Simulation summary

rhombohedral Na₃H₆TaO₇ (R3, rhombohedral), (0001) in-plane biaxial strain of +1.6%
functional: PET-MAD-S 1.6+D3(BJ) (machine-learned potential)
strain energy per atom: 1.241 meV per atom
average in-plane normal stress (+ tensile, − compressive): 1.280 GPa

M'-type gadolinium tantalate
functional: DFT-PBE
a-axis length: 5.198 angstrom
lattice parameter b: 5.584 angstrom
cell parameter along the c axis: 5.386 angstrom
mass per unit volume: 8.603 g/cm^3
mean distance to the closest neighbouring atom: 1.995 angstrom
conventional-cell β: 96.71 °
experiment: a = 5.17 Å (on the paper's own axes)

triclinic potassium lithium vanadium oxide KLi₄VO₅ (P1̄, triclinic)
functional: PBE+U
average volume per atom: 11 A^3/atom

trigonal tantalum titanium carbide Ta₂TiC₃ (P3̄m1, trigonal), uniaxial ε_[0001] = -3.6%, ε⊥ = 0
functional: DFT-PBE
mean distance to the closest neighbouring atom: 2.185 angstrom
distance from titanium to the closest atom in its first coordination shell: 2.172 angstrom
largest Ti–ligand distance in the first coordination shell: 2.172 angstrom

Na2O (Pnma)
functional: PET-OMAD-S (machine-learned potential)
average volume per atom: 13 A^3/atom
experiment: Na2O (Fm-3m): volume 14.25 Å³/atom (diffraction)

GeBiSbS₄, two-dimensional (2D) nanosheet, biaxial in-plane strain ε = +0.5%
functional: HSE06@PBE
theoretical band gap: 1.2 eV

HfTiC2O8 (I-4m2), at 1.5 GPa
functional: DFT-PBEsol
average volume per atom: 9 A^3/atom

monoclinic Ag-In-Bi compound Ag₃In₃Bi₂ (Pm, monoclinic), (001) in-plane biaxial strain of -2%
functional: DFT-PBEsol
average volume per atom: 24 A^3/atom

orthorhombic Pt-In-Al compound Pt₂In₃Al (Cmmm, orthorhombic), (001) in-plane biaxial strain of -3%
functional: DFT-PBE
near-Fermi-level density of states (DOS, window half-width ≈ 0.4 eV): 0.364 states/eV per atom

HfZrS2Se2 (Pm), +2.4% uniaxial strain along [010], other dimensions held
functional: HSE06@PBE
theoretical band gap: 1.4 eV

monoclinic Si₅GeP₈ (Pm, monoclinic)
functional: DFT-PBEsol
near-Fermi-level density of states (DOS, window half-width ≈ 0.4 eV): 0.141 states/eV per atom

AlB2-type WB2 (P6/mmm)
functional: revTPSS
average volume per atom: 9 A^3/atom
experiment: volume 8.03 Å³/atom (diffraction)

SnGe7 (I-42m)
functional: MACE-MPA-0 (machine-learned potential)
average volume per atom: 25 A^3/atom

trigonal zirconium tantalum nitride ZrTa₂N₃ (P3̄m1, trigonal)
functional: WC
near-Fermi-level density of states (DOS, window half-width ≈ 0.2 eV): 0.389 states/eV per atom

orthorhombic titanium tungsten oxide TiWO₅ (Amm2, orthorhombic), (001) in-plane biaxial strain of -2.4%
functional: DFT-PBE
average volume per atom: 13 A^3/atom

tetragonal BaSr₂Ge₃O₉ (P4/mmm, tetragonal), (110) in-plane biaxial strain of +3%
functional: DFT (r2SCAN)
out-of-plane strain normal to (110): -1.235 %

tetragonal sodium peroxide (NaO) (P4₂/mmc, tetragonal)
functional: AM05
remark: doubtful: the k-mesh, or the interpolation on it, may be too coarse
near-Fermi-level density of states (DOS, window half-width ≈ 0.2 eV): 0.746 states/eV per atom
average Fermi velocity: 2.278 10⁵ m/s

rhombohedral Hf₅CN₄ (R3̄m, rhombohedral)
functional: SevenNet-0 (machine-learned potential)
G_VRH: 103.9 GPa
Young's modulus E in the Hill approximation: 275.9 GPa
elastic constant C11: 403.3 GPa
elastic constant C12: 194.2 GPa
elastic constant C13: 209.8 GPa
elastic constant C33: 373.1 GPa

orthorhombic cobalt nickel silicide CoNi₃Si₈ (Cmmm, orthorhombic)
functional: WC
near-Fermi-level density of states (DOS, window half-width ≈ 0.4 eV): 0.199 states/eV per atom

cubic La-Pb compound LaPb₃ (Pm3̄m, cubic)
functional: DFT (LDA)
average volume per atom: 28 A^3/atom
experiment: volume 29.52 Å³/atom (diffraction)

cubic Nb-Ni compound NbNi₃ (Pm3̄m, cubic), pressure: 7.5 GPa
functional: DFT (r2SCAN)
magnetic moment: 0.2 μB/atom

cubic Li-Ga compound LiGa₃ (Pm3̄m, cubic)
functional: BLYP
bulk modulus: 30 GPa

trigonal Ga₂PSb (P3m1, trigonal)
functional: DFT-PBE
mass per unit volume: 4.796 g/cm^3
mean distance to the closest neighbouring atom: 2.470 angstrom
a-axis length: 4.133 angstrom
cell parameter along the c axis: 6.838 angstrom
avg. NN distance at the Ga site (4 neighbors): 2.546 angstrom

rhombohedral Ba-Pb compound BaPb₃ (R3̄m, rhombohedral), +0.75% [0001]/[112̄0] shear strain
functional: PET-MAD-S 1.6 (machine-learned potential)
strain energy per atom: 0.091 meV per atom
shearing stress (τ): 0.113 GPa